First-principles data

r2SCAN meta-GGA gives MgLa3Y2 [P4/mmm] (remark: doubtful: it relaxed to a cell whose proportions differ from the given one's by over 8%) a formation energy of 0.0 eV per atom. DFT (PBEsol) predicts that TiN (titanium mononitride) [Cm, monoclinic] has a volume of 10 Å³ per atom. In the lab, TiN (Fm-3m) shows a volume of 9.49 Å³/atom (diffraction). DFT (PBEsol) gives MgGa₂SnN₄ [I4̄2m, tetragonal] a bulk modulus of 156 GPa. HSE06 hybrid DFT gives Cu₂CoSiS₄ [Pc, monoclinic] (remark: not the ground state) a formation energy of -0.7 eV per atom. rev-vdW-DF2 gives HfSnS4 [P3m1] (-1.5% biaxial strain in the (0001) plane) a volume of 22 Å³ per atom. r2SCAN+D3(BJ) gives CdSnGeZnO₄ [Pm, monoclinic] (under +4.5% shear between [010] and [001]) (remark: doubtful) a mean electronic relative permittivity of 8.303 and a long-wavelength refractive index (mean over directions) of 2.881. PET-OMat-S (machine-learned potential) predicts that ZrRh₂Cu [P4/mmm, tetragonal] has a shear modulus (Hill average) of 73.90 GPa, a Young's modulus (Hill average) of 194.5 GPa, an elastic constant C11 of 240.1 GPa, an elastic constant C12 of 131.2 GPa, an elastic constant C13 of 151.9 GPa and an elastic constant C33 of 238.6 GPa. HSE06 hybrid DFT gives B₃GaP₄ [P3m1, trigonal] a lowest optical phonon at the zone centre (negative if imaginary) of 97.45 cm⁻¹. HSE06 hybrid DFT predicts that NaRbBi₂S₄ [C2, monoclinic] has a theoretical smallest direct gap of 2.282 eV. GFN1-xTB (tight binding) gives Al₅As₄Sb [I4̄m2, tetragonal] (uniaxial strain ∥ [001]: -1%) an energy relative to the unstrained cell of 0.307 meV/atom and a uniaxial stress, positive in tension of -0.421 GPa. MACE-MPA-0 (machine-learned potential) gives Na2TlNbO4 [I-42m] (-3% biaxial strain in the (001) plane) (remark: doubtful: it relaxed to a cell whose proportions differ from the given one's by over 8%) an energy relative to the unstrained cell of 1.941 meV/atom and a mean in-plane stress, positive in tension of -0.787 GPa. r2SCAN meta-GGA predicts that In5B2NSb6 [R3m] has a density of 5.727 g/cm³, a mean distance to the nearest neighbour of 2.456 Å, a lattice constant a of 4.252 Å, a lattice constant c of 74.46 Å and a mean distance from the N site to its first shell of neighbours of 1.436 Å. HSE06 hybrid DFT gives Cd₃HgS₂Se₂ [P3m1, trigonal] a theoretical band gap of 1.0 eV. DFT (PBEsol) predicts that scheelite-type CaMoO4 [I41/a] (+3% uniaxial strain along [110]) (remark: without LO-TO splitting) has a highest zone-center phonon of 876 cm⁻¹. Experiment gives unstrained CaMoO4 (scheelite, I41/a) a highest zone-centre phonon of 880 cm⁻¹ (powder, Raman). HSE06 hybrid DFT predicts that Ti₂Ru₃IrAl₂ [I4̄m2, tetragonal] has a theoretical band gap of 0.0 eV. MACE-MPA-0 (machine-learned potential) gives TaCuAl [Imma] a volume of 14 Å³ per atom. MS-PBEl predicts that Ti₂V₃CN₄ [P6̄m2, hexagonal] has a formation energy of -0.9 eV per atom. HSE06 hybrid DFT gives Ca₂Au₃Si [R3̄m, rhombohedral] a formation energy of -0.5 eV per atom. r2SCAN-L predicts that ScAuCo₄ [F4̄3m, cubic] has a magnetic moment of 0.9 μB per atom. DFT (PBEsol) gives Mg₄Cu₃In [P4/mmm, tetragonal] a volume of 17 Å³ per atom. SevenNet-0 (machine-learned potential) predicts that D019 Fe3Sn [P63/mmc] (remark: without LO-TO splitting) has a highest zone-center phonon of 208 cm⁻¹. r2SCAN meta-GGA predicts that CaCuO₂ [P4/mmm, tetragonal] (uniaxial strain ∥ [110]: +0.75%) has a lowest optical phonon at the zone centre (negative if imaginary) of 142.8 cm⁻¹. MACE-MPA-0 (machine-learned potential) predicts that Ti2TaCd [Fm-3m] (remark: without LO-TO splitting) has a highest zone-center phonon of 199 cm⁻¹. HSE06 hybrid DFT gives BaMgAl₂Si [Imm2, orthorhombic] a theoretical band gap of 0.0 eV. HSE06 hybrid DFT predicts that AuCu4Pd [F-43m] has a volume of 13 Å³ per atom. r2SCAN meta-GGA gives InGaZnO₄ (IGZO) [R3m, rhombohedral] (uniaxial strain ∥ [0001]: +2%) a mean transverse strain of -0.599 %. BLYP gives InGaSbP [P4/nmm, tetragonal] (in the InGaSbAs lattice) (remark: doubtful) a density of states within about 0.2 eV of the Fermi level of 0.370 states/eV per atom. WC predicts that hexagonal diamond silicon [P6₃/mmc, hexagonal] (uniaxial strain ∥ [0001]: -1%) has an energy relative to the unstrained cell of 1.245 meV/atom and a uniaxial stress, positive in tension of -1.980 GPa. PET-MAD-S 1.6 (machine-learned potential) gives Pd₃Cu [I4/mmm, tetragonal] a lowest optical phonon at the zone centre (negative if imaginary) of 136.5 cm⁻¹. HSE06+D3 gives Li₂H₆PtO₆ [P3̄, trigonal] ((0001) biaxial strain, ε = -1.5%) a theoretical band gap of 4.6 eV. HSE12s predicts that RbKS [Pnma, orthorhombic] has a volume of 33 Å³ per atom. DFT (PBEsol) predicts that Sr₂AuZn [R3m, rhombohedral] has a lowest optical phonon at the zone centre (negative if imaginary) of 71.25 cm⁻¹.